Simulation summary

compound; space group; case; method; remark; result; lab value
Hg3B2Ge3C2; P-6m2, #187; -; PBEsol; -; density of states within about 0.2 eV of the Fermi level 0.284 states/eV per atom; -
CsCu2Br3; Cmcm, #63; -; PBE; -; mean electron mass 0.35 m_e; -
Rb4GaNbF12; P-3m1, #164; -; PBEsol; -; "elastic constant C33 12.92 GPa; elastic constant C44 1.62 GPa"; -
hcp Hf; P63/mmc; -; PBEsol; -; lowest optical phonon at the zone centre (negative if imaginary) 78.39 cm⁻¹; -
Pb3ZrTi2O9; Pmm2, #25; +2% biaxial strain in the (001) plane, other dimensions held; PBE; -; computed band gap 2.13 eV; -
PbSi5C6; P31m, #157; -; PET-OMat-S (machine-learned potential); -; energy of formation 0.08 eV/atom; -
Ba2ScTaO6; P4/mmm, #123; -; revPBE; doubtful; hole mass (harmonic mean over directions) 1.624 m_e; -
SnMgGe2N4; Cm, #8; -; r2SCAN; -; hole mass (harmonic mean over directions) 0.861 m_e; -
YHfCoNi; Pmc21, #26; +2.4% uniaxial strain along [100]; PBEsol; -; volume 17.0 Å³/atom; -
VWN2; R-3m; at 10 GPa; PBE; doubtful; volume 9.3 Å³/atom; -
InBN2; R3m, #160; -; PBE; -; "density 5.933 g/cm³; mean distance to the nearest neighbour 1.748 Å; lattice constant a 3.088 Å; lattice constant c 31.24 Å; mean distance from the B site to its 4 nearest neighbours 1.766 Å"; -
SrScGeH; P-6m2, #187; -; PBEsol; -; "density 4.226 g/cm³; mean distance to the nearest neighbour 2.435 Å; lattice constant a 4.591 Å; lattice constant c 4.439 Å; mean distance from the Sc site to its first shell of neighbours 2.219 Å"; -
In3B2P3Sb2; R3m, #160; at 4 GPa; PBE; -; volume 21.2 Å³/atom; -
LiI; Fm-3m; at 1 GPa; PBE; -; volume 26.0 Å³/atom; LiI (Fm-3m) at ambient pressure: volume = 27.00 Å³/atom (diffraction)
CoNi3Ge2O8; Pmc21; -; PBE+U; -; net moment 0.00 μB/atom; -
Ti3Mo3C2N4; P-3m1, #164; -; PBEsol; -; density of states within about 0.4 eV of the Fermi level 0.457 states/eV per atom; -
Ta3NbN4; Cm, #8; -; r2SCAN; -; density of states within about 0.4 eV of the Fermi level 0.149 states/eV per atom; -
Pd2Ge; P63/mmc, #194; at 4.5 GPa; BLYP; -; density of states within about 0.2 eV of the Fermi level 0.532 states/eV per atom; -
2H-SiGe; -; -; LDA; -; volume 20.6 Å³/atom; -
In2Al4PAs5; Cm, #8; -; HSE06@PBE; -; computed smallest direct gap 2.010 eV; -
PdAuSn8; C222, #21; -1.5% biaxial strain in the (001) plane; rev-vdW-DF2; -; computed band gap 0.00 eV; -
cadmium metaarsenate; P-31m, #162; -; GW (G0W0@PBE); -; computed smallest direct gap 3.972 eV; -
Mg2SnSiN4; I-4, #82; +1.6% uniaxial strain along [001]; PBE; -; mean transverse strain -0.612 %; -
CdIn4As4Te; R3m, #160; -; MACE-MPA-0 (machine-learned potential); -; "elastic constant C44 14.53 GPa; Poisson's ratio (Hill average) 0.335; longitudinal speed of sound in a polycrystal 3.673 km/s; transverse speed of sound in a polycrystal 1.829 km/s; elastic Debye temperature 194.4 K"; -
MgZnO2; P3m1, #156; -; PBEsol; doubtful: the differences between the cells may be largely numerical noise or rounding; mean electron mass 0.25 m_e; -
Sc4YN5; Immm, #71; -; PBEsol; -; energy of formation -1.98 eV/atom; -
Pt4AgPdSn2; R3m; -; PET-OMat-S (machine-learned potential); -; volume 17.2 Å³/atom; -
SnOS; P213; +2% uniaxial strain along [110]; rev-vdW-DF2; doubtful: the gap is so narrow that the bands may be crossed or inverted; computed band gap 0.07 eV; -
FeMnPdNi; Pmmm, #47; +2% uniaxial strain along [010]; PBE; -; "longest distance from Mn to its first shell of neighbours 2.703 Å; mean transverse strain -0.693 %"; -
InGa5Sc2N8; P-42m; on the lattice of InGa5Al2N8; PBEsol; -; "mean distance to the nearest neighbour 1.937 Å; mean distance from the Sc site to its 4 nearest neighbours 2.017 Å"; -
VSnS4; Cmmm, #65; at 3 GPa; PBEsol; -; "lattice constant a 7.929 Å; lattice constant b 7.968 Å; lattice constant c 3.710 Å; density 4.222 g/cm³; mean distance to the nearest neighbour 2.350 Å; mean distance from the V site to its 6 nearest neighbours 2.328 Å"; -
Sc2InAl2N5; R-3m, #166; -2.4% biaxial strain in the (11-20) plane; PET-MAD-S 1.6 (machine-learned potential); -; "energy relative to the unstrained cell 19.35 meV/atom; mean in-plane stress, positive in tension -13.06 GPa"; -